Formula	Space group	Case	experiment	Functional	Volume [Å³/atom]
Pt4CuAgGa2	#65	-	-	r2SCAN+D3(BJ)-ATM	14.5
ZrSnSe4	P2/m	-	-	HSE06+D3(BJ)	24.8
Co2Fe	#15	uniaxial strain ε = +2.4% along [010]	-	SevenNet-0 (machine-learned potential)	11.1
WC-type ZrS	-	-	ZrS (P4/nmm): volume = 19.88 Å³/atom (diffraction)	HISS	17.5
Ba4Si3O10	I4/mmm	-	-	MACE-MPA-0 (machine-learned potential)	12.6
Cs2KRhH6	Fm-3m	-	-	DFT (LDA)	15.9
Mo2WB6	#166	-	-	PET-MAD-S 1.6 (machine-learned potential)	8.8
ZrTaV10	#12	-	-	MACE-MPA-0 (machine-learned potential)	14.6
Hf2GaBi3	#115	-4.5% (001) biaxial strain	-	MS-B86bl	22.3
Ag2InGaSe4	#82	-	-	DFT-r2SCAN	26.5
K2Cd2SnTe4	#12	-	-	DFT-PBEsol	33.8
Ca2Y4Pt5Au	#139	-	-	DFT-PBEsol	20.9
Cu2Pt3	P-3m1	-	-	DFT-PBEsol	14.6
MgGeAs2O8	#12	-	-	DFT-r2SCAN	11.3
Mg2ZnO3	#156	external pressure of 3 GPa	-	rigid-ion Morse (force field)	11.6
PtGe2	#225	-	PtGe2 (Pnnm): volume = 17.39 Å³/atom (diffraction)	DFT-r2SCAN	18.1
HgAl2Se4	#111	-	HgAl2Se4 (I-4): volume = 24.99 Å³/atom (diffraction)	B1WC	25.1
YAuCu	I4mm	-	-	DFT-PBEsol	18.7
Ti6AgSn	#187	-	-	r2SCAN+SOC	17.4
wolframite-type MgWO4	#13	-2% (001) biaxial strain	unstrained MgWO4 (P2/c): volume = 10.98 Å³/atom (diffraction)	DFT-HSE06	10.6
Pt3Al	Pm-3m	-0.75% uniaxial strain along [111]	-	DFT-HSE06	14.6
Ag3TaSe4	#215	-	-	optB88-vdW	30.9
Mg2C3	Pnnm	-3.6% biaxial strain in the (001) plane	-	vdW-DF	12.7
Nb2WAlC2	P63mc	-	-	PET-OMAD-S (machine-learned potential)	12.8